Computed values

r²SCAN gives FeRuO4 (Pnc2) a maximum local magnetic moment of 3.61 μB and a μ_0M_s of 0.00 T. r²SCAN gives Fe5Pt (P-3m1) a maximum local magnetic moment of 3.03 μB, a μ_0M_s of 2.27 T, an absolute value of the spin polarization at E_F of 19 % and a FM stabilisation energy against the most favourable competing order of 124 meV per magnetic atom. r²SCAN gives CuSiO3 (Pmma) a maximum local magnetic moment of 0.71 μB, a μ_0M_s of 0.00 T and a FM stabilisation energy against the most favourable competing order of -3 meV per magnetic atom. r²SCAN gives Sc2WMn6 (I41/amd) a maximum local magnetic moment of 3.17 μB, a μ_0M_s of 0.00 T and an absolute value of the spin polarization at E_F of 0.00 %. r2SCAN+U predicts that TiW2O6 (P2_1) has a maximum local magnetic moment of 1.00 μB and a μ_0M_s of 0.23 T. PBEsol predicts that Ir2MnGa (P4/mmm) has a maximum local magnetic moment of 2.57 μB, a μ_0M_s of 0.00 T, an absolute value of the spin polarization at E_F of 0.00 % and a FM stabilisation energy against the most favourable competing order of -235 meV per magnetic atom. r2SCAN+U predicts that CsFeO2 (Ima2) has a maximum local magnetic moment of 3.67 μB, a μ_0M_s of 0.00 T and a FM stabilisation energy against the most favourable competing order of -359 meV per magnetic atom. Experiment gives CsFeO2 (Pbca) an ordered moment of 3.9 μB (for Fe, neutron powder diffraction). r²SCAN gives Ba2RuO6 (Amm2) (remark: the magnetic order is undecided) a maximum local magnetic moment of 1.07 μB, a μ_0M_s of 0.17 T, an absolute value of the spin polarization at E_F of 100 % and a FM stabilisation energy against the most favourable competing order of 0.0 meV per magnetic atom. r²SCAN gives Cr2ZnGe (Pmmn) a maximum local magnetic moment of 3.38 μB, a μ_0M_s of 0.00 T, an absolute value of the spin polarization at E_F of 0.00 % and a FM stabilisation energy against the most favourable competing order of -288 meV per magnetic atom. r2SCAN+rVV10 gives La2V5Sb3 (R-3m) a maximum local magnetic moment of 1.70 μB, a μ_0M_s of 0.02 T and an absolute value of the spin polarization at E_F of 5 %. r2SCAN+rVV10 predicts that Co3MnSe4 (P-4m2) has a maximum local magnetic moment of 4.15 μB, a μ_0M_s of 0.00 T and a FM stabilisation energy against the most favourable competing order of -198 meV per magnetic atom. r²SCAN predicts that Ni13Pt2 (P-1) has a maximum local magnetic moment of 0.92 μB, a μ_0M_s of 0.70 T, an absolute value of the spin polarization at E_F of 69 % and a FM stabilisation energy against the most favourable competing order of 126 meV per magnetic atom. r2SCAN+rVV10 gives MnZnSb2 (P2_1/c) a maximum local magnetic moment of 4.20 μB, a μ_0M_s of 0.00 T, an absolute value of the spin polarization at E_F of 0.00 % and a FM stabilisation energy against the most favourable competing order of -121 meV per magnetic atom. r²SCAN predicts that V3Sn (Pm-3n) has a maximum local magnetic moment of 1.51 μB, a μ_0M_s of 0.00 T, an absolute value of the spin polarization at E_F of 0.00 % and a FM stabilisation energy against the most favourable competing order of -56 meV per magnetic atom. r²SCAN gives FeNi3 (I4/mmm) a maximum local magnetic moment of 3.12 μB, a μ_0M_s of 1.37 T, an absolute value of the spin polarization at E_F of 72 % and a FM stabilisation energy against the most favourable competing order of 81 meV per magnetic atom. In experiments on FeNi3 (Cu3Au type (L1_2), Pm-3m), the ordered moment is 2.97 μB (for Fe, 298 K, neutron diffraction and magnetization). In experiments on FeNi3 (Pm-3m), the saturation magnetisation is 1.21 T (aged for maximum atomic ordering, approximate value). r2SCAN+U gives ZnPdV2O6 (P2/m) (remark: the magnetic order is undecided) a maximum local magnetic moment of 0.69 μB, a μ_0M_s of 0.00 T and an absolute value of the spin polarization at E_F of 0.00 %. r²SCAN gives Mo2MnAl2B2 (Cmmm) a maximum local magnetic moment of 3.22 μB, a μ_0M_s of 0.00 T, an absolute value of the spin polarization at E_F of 0.00 % and a FM stabilisation energy against the most favourable competing order of -115 meV per magnetic atom. r2SCAN+rVV10 gives CuMnOSe (P4/nmm) a maximum local magnetic moment of 3.65 μB, a μ_0M_s of 0.00 T, an absolute value of the spin polarization at E_F of 0.00 % and a FM stabilisation energy against the most favourable competing order of -35 meV per magnetic atom. r²SCAN gives Ba3Ti3H2O6 (Cmcm) a maximum local magnetic moment of 0.64 μB, a μ_0M_s of 0.00 T, an absolute value of the spin polarization at E_F of 0.00 % and a FM stabilisation energy against the most favourable competing order of -16 meV per magnetic atom. r2SCANh gives FePO4 (P-1) a maximum local magnetic moment of 3.90 μB, a μ_0M_s of 0.00 T and a FM stabilisation energy against the most favourable competing order of -22 meV per magnetic atom. Measurements on FePO4 (Pnma) find an ordered moment of 4.15 μB (for Fe, at 2 K, by neutron diffraction, on a powder). r²SCAN gives Pr3Lu3CrSbTe (P-6) (remark: 4f moments left out) a maximum local magnetic moment of 3.47 μB, a μ_0M_s of 0.00 T, an absolute value of the spin polarization at E_F of 0.00 % and a FM stabilisation energy against the most favourable competing order of -23 meV per magnetic atom. r2SCAN+rVV10 predicts that SnMoN (P-3) has a maximum local magnetic moment of 1.01 μB, a μ_0M_s of 0.00 T and an absolute value of the spin polarization at E_F of 0.00 %. r²SCAN predicts that Y4Fe3CoB4 (Pmm2) (remark: the magnetic order is undecided) has a maximum local magnetic moment of 2.48 μB, a μ_0M_s of 0.03 T, an absolute value of the spin polarization at E_F of 36 % and a FM stabilisation energy against the most favourable competing order of -101 meV per magnetic atom. r²SCAN predicts that CuFe5N4 (C2/m) has a maximum local magnetic moment of 3.05 μB, a μ_0M_s of 0.00 T, an absolute value of the spin polarization at E_F of 0.00 % and a FM stabilisation energy against the most favourable competing order of -60 meV per magnetic atom. r²SCAN gives TiNbMn4SnSb (P4/mmm) a maximum local magnetic moment of 3.47 μB, a μ_0M_s of 0.95 T and an absolute value of the spin polarization at E_F of 30 %. r2SCAN+rVV10 predicts that CoIn2Te4 (P-3m1) (remark: the magnetic order is undecided) has a maximum local magnetic moment of 1.28 μB, a μ_0M_s of 0.05 T, an absolute value of the spin polarization at E_F of 100 % and a FM stabilisation energy against the most favourable competing order of 1 meV per magnetic atom. r2SCAN+U+rVV10 predicts that FeWCl6 (P-31m) (remark: the magnetic order is undecided) has a maximum local magnetic moment of 3.67 μB, a μ_0M_s of 0.00 T and a FM stabilisation energy against the most favourable competing order of -49 meV per magnetic atom. r2SCAN+U gives Hf2TiO5 (Pbca) a maximum local magnetic moment of 1.07 μB, a μ_0M_s of 0.00 T and a FM stabilisation energy against the most favourable competing order of -340 meV per magnetic atom. r2SCAN+rVV10 gives Ni3TiTe5 (P6_3mc) (remark: the magnetic order is undecided) a maximum local magnetic moment of 0.59 μB, a μ_0M_s of 0.00 T, an absolute value of the spin polarization at E_F of 0.00 % and a FM stabilisation energy against the most favourable competing order of -1 meV per magnetic atom. r²SCAN gives CuRuO3 (P2/m) (remark: the magnetic order is undecided) a maximum local magnetic moment of 0.84 μB, a μ_0M_s of 0.00 T and an absolute value of the spin polarization at E_F of 0.00 %. r2SCAN+U gives SrCrF4 (I4/mcm) (remark: the magnetic order is undecided) a maximum local magnetic moment of 3.07 μB, a μ_0M_s of 0.53 T and a FM stabilisation energy against the most favourable competing order of 0.0 meV per magnetic atom. r²SCAN gives Mn2AlSi3B24 (Pmn2_1) a maximum local magnetic moment of 3.95 μB, a μ_0M_s of 0.00 T and a FM stabilisation energy against the most favourable competing order of -25 meV per magnetic atom.